First-principles data

| Crystal | Symmetry | Case | Method | Remark | Result | expt. |
|---|---|---|---|---|---|---|
| monoclinic SnGe2SiO8 | C2/m | - | MS2 | - | electron band mass 0.25 mₑ | - |
| rock-salt CdS | - | - | DFT (LDA) | - | cell volume per atom 19.0 Å³ per atom | CdS (F-43m): volume = 24.81 Å³/atom (diffraction) |
| rhombohedral In6P5As | R3 | - | vdW-DF-cx | - | cell volume per atom 26.6 Å³ per atom | - |
| trigonal GaB2N2As | P3m1 | at 2.5 GPa | DFT (LDA) | - | calculated energy band gap 0.00 eV | - |
| monoclinic Ta3W2C5 | C2/m | on the lattice of Ta3Nb2C5 | DFT-PBEsol | - | electronic density of states near the Fermi level (within about 0.2 eV) 0.367 states/eV per atom | - |
| monoclinic Cd2HgF6 | C2/c | - | DFT-PBEsol | - | density ρ 7.387 g cm⁻³; average nearest-neighbor distance ⟨dNN⟩ 2.340 Å; a 6.671 Å; cell length b 11.56 Å; c-axis lattice parameter 6.670 Å; conventional unit cell angle β 109.4 deg | - |
| rhombohedral FeF3 | - | - | DFT-PBEsol | not the ground state | cell volume per atom 12.7 Å³ per atom | volume = 12.98 Å³/atom (diffraction) |
| monoclinic ordered W0.25Mo0.75O3 | Pm | +1% biaxial strain in the (001) plane | rev-vdW-DF2 | - | E_strain 1.918 meV per atom; avg. in-plane stress (+ = tension) 2.453 GPa | - |
| tetragonal Y2Sn2O5Se2 | I4/mmm | at 4 GPa | DFT-PBEsol | - | cell volume per atom 16.4 Å³ per atom | - |
| trigonal NbReS2Se2 | P3m1 | - | rev-vdW-DF2 | - | net magnetization 0.00 μB/atom | - |
| Zn3As2 | Pn-3m | at 1.5 GPa | PET-OMAD-S (machine-learned potential) | - | cell volume per atom 19.6 Å³ per atom | Zn3As2 (Pn-3m) at ambient pressure: volume = 19.61 Å³/atom (diffraction) |
| rhombohedral CuNbO3 | R-3c | - | GLLB-SC | - | electron band mass 0.77 mₑ | - |
| Cs2IBr | P4/mmm | - | PBE+D3 | - | formation energy -1.98 eV/atom | - |
| ScP | Fm-3m | on the lattice of ScAs | DFT-r2SCAN | without LO-TO splitting | maximum zone-center phonon frequency (no LO-TO splitting) 240 1/cm | - |
| rhombohedral ordered AlP0.5As0.5 | R3m | -2.4% biaxial strain in the (0001) plane | HSE06@PBE | - | calculated energy band gap 1.79 eV | - |
| tetragonal PbZrO3 | I4/m | on the lattice of PbTiO3 | PBEsol+U | - | electron band mass 0.32 mₑ | - |